First-principles data

With r2SCAN meta-GGA, we obtain for Mg2Zn3S4Se in I-4m2 an average volume per atom of 21.3 Å3/atom.

With PET-OMat-S (machine-learned potential), we obtain for Pd5Si in P-62m, hexagonal an average volume per atom of 14.8 Å3/atom.

With GGA-PBEsol, we obtain for ordered In0.6Al0.4Sb0.4As0.6 in Imm2, orthorhombic (+2% (010) biaxial strain) an average volume per atom of 29.1 Å3/atom.

Calculations on CH4N2Se in P-421m, tetragonal with HSE06+D3 yield an average volume per atom of 13.9 Å3/atom.

Calculations on RuGe in C2/m, monoclinic (uniaxial strain ∥ [001]: +2%) with PET-OMAD-S (machine-learned potential) yield an average volume per atom of 14.9 Å3/atom.

Calculations on Zn2Si2PSb2As in C2 (+1.5% biaxial strain in the (001) plane) with CHGNet 0.3.0+D3(BJ) (machine-learned potential) yield an average volume per atom of 23.3 Å3/atom.

Calculations on CsTlCu2Cl4 in I222, orthorhombic with HSE06 hybrid DFT (remark: doubtful: it relaxed to a cell whose proportions differ from the given one's by over 8%) yield an average volume per atom of 33.4 Å3/atom.

With r2SCAN meta-GGA, we obtain for In4GaP4Bi in R3m, rhombohedral (-2% (0001) biaxial strain) an average volume per atom of 26.2 Å3/atom.

Calculations on Ti3Cu4 in I4/mmm, tetragonal with GGA-PBEsol yield an average volume per atom of 13.4 Å3/atom. As measured, Ti3Cu4 (I4/mmm) has a volume of 13.86 Å³/atom (diffraction).

Calculations on CrRh2 in Pnma, orthorhombic with GGA-PBEsol yield an average volume per atom of 12.7 Å3/atom.

Calculations on TaTiPt2 in P4/mmm, tetragonal with GGA-PBEsol yield an average volume per atom of 15.9 Å3/atom.

Calculations on ordered Cs0.5K0.5TlSe2 in I4, tetragonal with HSE06 hybrid DFT yield an average volume per atom of 32.9 Å3/atom.

With GGA-PBEsol, we obtain for Mg6S5Se in C2/m, monoclinic an average volume per atom of 17.8 Å3/atom.

With DFT-LDA, we obtain for alpha-PbO2-type GeO2 (-3% (010) biaxial strain) an average volume per atom of 8.9 Å3/atom. As measured, unstrained GeO2 (P42/mnm) has a volume of 9.22 Å³/atom (diffraction).

With GGA-PBEsol, we obtain for Sc4P3S in Cmmm, orthorhombic (-1.6% (100) biaxial strain) an average volume per atom of 17.5 Å3/atom.

Calculations on CaMg3La2Ni4 in C222, orthorhombic with N12 yield an average volume per atom of 20.2 Å3/atom.